Computed values

compound & space group & case & method & remark & calculated direct band gap [eV] & measured \\
\hline
tetragonal perovskite PbTiO$_3$ & - & +2% (001) biaxial strain & r2SCAN meta-GGA & - & 3.108 & - \\
fluorite CdF$_2$ & - & - & HSE06@PBE & - & 5.508 & smallest direct gap 8.4 eV \\
NaBiTe$_2$ & I4$_1$/amd & sheared by +6.75% between the [110] and [001] axes & DFT-LDA & doubtful: the cells may differ in a second way, such as a distortion that only some of them made, so their differences needn't come from the stated change & 0.354 & - \\
Ge$_2$Si & P3m1 & uniaxial [11-20] strain of +1.5% & HSE06@PBE & - & 0.955 & - \\
WMoSe$_3$Te & - & two-dimensional (2D) nanosheet & HSE06@PBE & - & 1.889 & - \\
rutile HfO$_2$ & - & - & DFT (PBE) & - & 3.895 & HfO2 (phase not stated): smallest direct gap 5.9 eV \\
CdZnSeS & Pmm2 & -3% biaxial strain in the (001) plane & PBE0+D4 & - & 2.504 & Cd0.5Zn0.5S0.5Se0.5 (wurtzite, P63mc): band gap 2.45 eV (film, 300 K, optical transmission) \\
ordered AlAs$_{0.5}$Sb$_{0.5}$ & R3m & +0.75% (0001) biaxial strain & mBJ & - & 0.987 & - \\
PtPI & - & two-dimensional (2D) nanosheet, biaxially strained in plane by +1% & DFT (PBEsol) & - & 1.459 & - \\
Al$_3$Ta$_3$N$_8$ & Pm & keeping the Al$_3$V$_3$N$_8$ lattice & HSE06 hybrid DFT & - & 2.866 & - \\
ordered Ga$_{0.25}$Al$_{0.75}$N & P-43m & -3% (001) biaxial strain & DFT (PBE) & - & 3.293 & Ga0.25Al0.75N (alloy, wurtzite, P63mc): band gap 5.25 eV (film, 300 K, deep-UV photoluminescence) \\
ThTi$_2$O$_6$ & C2/c & uniaxial [010] strain of -1% & r2SCAN+rVV10 & - & 3.808 & - \\
ordered Ge$_{0.3}$Si$_{0.7}$ & I-4m2 & - & DFT (PBEsol) & - & 0.298 & - \\
ordered Ga$_{0.5}$Al$_{0.5}$Sb & P-4m2 & - & GLLB-SC & - & 1.199 & - \\
InAlN2 & P3m1 & - & RPBE & - & 0.904 & Al0.5In0.5N (alloy, wurtzite, P63mc): optical gap 2.56 eV (film, sputtered on sapphire, degenerate n-type 10^20-10^21 cm-3, Burstein-Moss shifted) \\
BaSrTiPbO6 & F-43m & - & r2SCAN meta-GGA & - & 2.162 & - \\
Hf$_2$ZrS$_3$Se$_3$ & P3m1 & (0001) plane strained biaxially by +1.5%, remaining dimensions unchanged & r2SCAN+D3(BJ) & - & 1.430 & - \\
HfSi3O8 & P2/m & on the lattice of GeSi3O8 & r2SCAN meta-GGA & - & 2.244 & - \\
6H-CdI$_2$ & P-3m1 & -1.5% (0001) biaxial strain & PBE+D3(BJ) & - & 2.274 & CdI2 (P63mc): smallest direct gap 3.8 eV (at an unstated temperature, by optical reflectivity, on a single crystal) \\
AgAlPt3O8 & R3m & - & HSE06@PBE & - & 2.797 & - \\
SnGeSi$_2$O$_8$ & P1 & (001) plane strained biaxially by +2.4%, remaining dimensions unchanged & HSE06@PBE & - & 5.061 & - \\
RbAgO & I4/mmm & keeping the CsAgO lattice & HSE06@PBE & - & 2.924 & - \\
CuBiO$_2$ & P3m1 & 8 GPa & mBJ & - & 1.005 & - \\
CuBiCl$_4$ & R-3m & - & DFT (PBE) & - & 0.893 & - \\